DFT results

- 2H-germanium: rSCAN volume 23 Å³ per atom; vs expt.: Ge (Fd-3m): volume = 22.64 Å³/atom (298 K, diffraction)